{"compound": "tetragonal ZnHg4S4Te", "space_group": "No. 82", "method": "LC-ωPBE", "calculated VBM–CBM gap [eV]": 5.35}
{"compound": "fluorite-type AuIn2", "system": "-0.75% uniaxial strain along [110]", "method": "r2SCAN", "frequency of the lowest Γ-point optical mode (negative values denote imaginary frequencies) [1/cm]": 112.3}
{"compound": "CuHg2GaTeS3", "space_group": "Cm", "method": "HSE06", "harmonic average of the effective mass of holes over crystal directions [m_0]": 0.228, "energy of mixing ΔE_mix (reference states: CuHg2GaTe4 and CuHg2GaS4, both in space group I-42m) [meV/atom]": 26.19}
{"compound": "trigonal Ba3SrTa2Se9 (barium strontium tantalum selenide)", "space_group": "No. 164", "method": "TM", "remark": "doubtful: the gap is so narrow that the bands may be inverted", "CBM effective mass [m_0]": 0.24}
{"compound": "tetragonal Mo-Pd compound Mo8Pd", "space_group": "No. 139", "system": "on the lattice of Nb8Pd", "method": "BLYP", "D(E) averaged from about 0.2 eV below to about 0.2 eV above EF [states/eV per atom]": 1.084}
{"compound": "rhombohedral Sr3Ta2O8 (strontium tantalum oxide)", "space_group": "No. 166", "method": "HSE06", "calculated VBM–CBM gap [eV]": 5.77}
{"compound": "tetragonal Zr-Ag-Ga compound Zr4AgGa", "space_group": "No. 97", "system": "-1.6% uniaxial strain along [100]", "method": "HISS", "D(E) averaged from about 0.2 eV below to about 0.2 eV above EF [states/eV per atom]": 0.814}
{"compound": "rhombohedral Ga4Al3Sb7 (gallium aluminum antimonide)", "space_group": "No. 160", "method": "PET-OMAD-S (machine-learned potential)", "remark": "without LO-TO splitting", "ω_max(Γ) [1/cm]": 325}
{"compound": "Sr4P2BrI", "space_group": "R-3m", "method": "PBEsol", "harmonic average of the effective mass of holes over crystal directions [m_0]": 0.682, "Voigt–Reuss–Hill shear modulus [GPa]": 19.94, "aggregate Young's modulus Y (VRH) [GPa]": 49.63, "elastic constant C11 [GPa]": 65.67, "elastic constant C12 [GPa]": 18.96}
{"compound": "orthorhombic CsPtH2 (cesium platinum hydride)", "space_group": "No. 63", "method": "PBEsol", "Voigt–Reuss–Hill shear modulus [GPa]": 6.94, "aggregate Young's modulus Y (VRH) [GPa]": 18.50, "VRH Poisson's ratio": 0.334, "longitudinal acoustic velocity (polycrystalline average) [km/s]": 2.092, "polycrystalline transverse sound velocity [km/s]": 1.045, "θD from elastic constants [K]": 125.4}
{"compound": "trigonal Pt2SiGe3", "space_group": "No. 156", "method": "MS0", "E_form [eV atom⁻¹]": -0.08}
{"compound": "Mg6PtGa2", "space_group": "P-62m", "method": "PBEsol", "cell volume per atom [Å^3/atom]": 18.9}
{"compound": "Se", "space_group": "C2/m", "system": "at 1 GPa", "lab value": "Se (metallic, P3121) at ambient pressure: density 4.79 g/cm³ (298 K)", "method": "rVV10", "unit cell dimension a [Å]": 7.220, "cell length b [Å]": 3.929, "lattice constant c [Å]": 4.565, "theoretical density [g/cm^3]": 4.795, "mean nearest-neighbour distance [Å]": 2.358, "d_min(Se–first shell) [Å]": 2.358}
{"compound": "monoclinic NaLiAu2F8 (sodium lithium gold fluoride)", "space_group": "No. 12", "system": "+1.2% biaxial strain in the (001) plane", "method": "PBEsol", "elastic strain energy [meV/atom]": 0.818, "average of the two in-plane principal stresses (tension taken as positive) [GPa]": 0.733}
{"compound": "rhombohedral CaLa2SnO6 (calcium lanthanum tin oxide)", "space_group": "No. 146", "method": "PBEsol+D3(BJ)", "calculated VBM–CBM gap [eV]": 3.86}
{"compound": "rhombohedral NiSiO3", "space_group": "No. 148", "method": "PBEsol", "frequency of the lowest Γ-point optical mode (negative values denote imaginary frequencies) [1/cm]": 200.7}
{"compound": "FeRhCu4", "space_group": "Amm2", "method": "vdW-DF-C09", "remark": "doubtful: it includes the strain energy of another functional's geometry", "E_form [eV atom⁻¹]": 0.11}
{"compound": "monoclinic Zn3Al3SbAs2Se3", "space_group": "No. 8", "method": "HSE06", "theoretical density [g/cm^3]": 4.514, "mean nearest-neighbour distance [Å]": 2.462, "unit cell dimension a [Å]": 7.085, "cell length b [Å]": 12.28, "lattice constant c [Å]": 7.051, "angle between the a and c axes of the conventional cell [°]": 109.5}
{"compound": "Ca2In3GaTe8", "space_group": "Pm", "system": "+3.6% biaxial strain in the (010) plane", "method": "optPBE-vdW", "cell volume per atom [Å^3/atom]": 36.6}
{"compound": "monoclinic Sb4O2S2TeSe", "space_group": "No. 8", "method": "rVV10", "remark": "without LO-TO splitting", "ω_max(Γ) [1/cm]": 540}
{"compound": "Ca2Bi2AlBO8", "space_group": "Cm", "method": "PBEsol", "remark": "doubtful", "CBM effective mass [m_0]": 0.92}
{"compound": "HInO2", "space_group": "R3m", "lab value": "HInO2 (Pmn21): volume 9.80 Å³/atom (diffraction)", "method": "MACE-MPA-0 (machine-learned potential)", "cell volume per atom [Å^3/atom]": 11.6}
{"compound": "orthorhombic Ca2PtO4 (calcium platinum oxide)", "space_group": "No. 65", "method": "HSE06", "calculated VBM–CBM gap [eV]": 3.13}
{"compound": "trigonal SrZnCdF6 (strontium zinc cadmium fluoride)", "space_group": "No. 149", "method": "SevenNet-0 (machine-learned potential)", "cell volume per atom [Å^3/atom]": 16.0}